DFT results

According to DFT (PBE), Mg2ZnO3 [P-3m1] (ε_[0001] = -3%, uniaxial) has a volume of 9.6 Å³/atom.
At the MACE-MPA-0 (machine-learned potential) level, HfZr3Si4O4 [I4mm] (remark: without LO-TO splitting) shows a top optical phonon of 483 cm-1.
According to PET-OMat-S (machine-learned potential), PdPtCo2O4 [C2/m] (+1% uniaxial strain along [001]) has an energy relative to the unstrained cell of 0.781 meV/atom and a uniaxial stress, positive in tension of 2.342 GPa.
According to PBE+D3(BJ), Y2OSeTe [R3m] has a volume of 22.4 Å³/atom.
According to DFT (PBE), EuSrSeTe [R3m] (ε_[0001] = -4.5%, uniaxial) (remark: doubtful) has a density of states within about 0.2 eV of the Fermi level of 0.465 states/eV per atom and a spin polarisation near the Fermi level of 84.78 %.
According to DFT (PBE), Cd2InN [Cmcm] (remark: doubtful) has a density of 6.975 g/cm³, a lattice constant a of 3.588 Å, a lattice constant b of 22.06 Å and a lattice constant c of 4.256 Å.
At the MACE-MPA-0 (machine-learned potential) level, PtNi5 [P2/m] (ε_[010] = +2.25%, uniaxial) shows a volume of 12.0 Å³/atom.
At the DFT (PBE) level, MgLu2O4 [I4/mmm] shows a mean electron mass of 0.35 m_e.
At the PET-OMat-S (machine-learned potential) level, VNbN [P3m1] (remark: without LO-TO splitting) shows a top optical phonon of 555 cm-1.
At the DFT (PBEsol) level, a two-dimensional crystal of SnO shows an electron affinity of 2.48 eV.
According to vdW-DF, LiNbCl6 [R-3] (-2.4% uniaxial deformation along [0001], cell otherwise fixed) has a mean electron mass of 1.78 m_e.
At the DFT-LDA level, NbMoReWS8 [Pmm2] shows a volume of 16.8 Å³/atom.
According to DFT (PBEsol), Sr2CrGeO6 [Fm-3m] has a volume of 11.0 Å³/atom.
At the WC level, MnZn3 [Pm-3m] (remark: not the ground state) shows a volume of 13.1 Å³/atom. Measurements on MnZn3 (Pm-3m) find a volume of 14.38 Å³/atom (diffraction).
At the PET-OMat-S (machine-learned potential) level, Ta3Si4As2 [C222] shows an energy of formation of -0.31 eV/atom.
At the DFT (PBE) level, Fe5Pt3Ni2 [P4/mmm] (remark: doubtful: it includes the strain energy of another functional's geometry) shows an energy of formation of -0.14 eV/atom.
At the DFT (PBEsol) level, CaLaPd4Ge4 [C2/m] (ε_[010] = +3%, uniaxial) shows a lattice constant a of 10.79 Å, a lattice constant b of 4.466 Å, a lattice constant c of 8.615 Å, a density of 7.813 g/cm³, a mean distance to the nearest neighbour of 2.616 Å and a shortest distance from Ge to its first shell of neighbours of 2.447 Å.
According to DFT (PBE), Hf2TiVO8 [P2/m] has an energy of formation of -3.06 eV/atom.
At the HSE06@PBE level, GeSiO4 [P21/c] shows a calculated band gap of 4.96 eV.
According to DFT (PBE), CaPt5 [P6/mmm] has a volume of 18.5 Å³/atom.
At the r²SCAN+SOC level, SrAg2Hg [Cmcm] shows a density of states within about 0.2 eV of the Fermi level of 0.401 states/eV per atom.
At the PW91 level, SnP [Fm-3m] (on the lattice of SnAs) shows a density of states within about 0.2 eV of the Fermi level of 0.371 states/eV per atom and a mean Fermi velocity of 12.54 10⁵ m/s.
According to PBEsol0, cubic Cu2Se [Fm-3m] (remark: doubtful: the run may have ended in a false, metastable or unconverged electronic or spin state) has a calculated smallest direct gap of 0.580 eV. In experiments on Cu2Se (Fm-3m), the band gap is 1.2 eV (fluorite, 300 K, direct, uncertain).
According to r2SCAN meta-GGA, InGa2P3 [I-4m2] (ε_[100] = -1.2%, uniaxial) has a static permittivity of 11.9.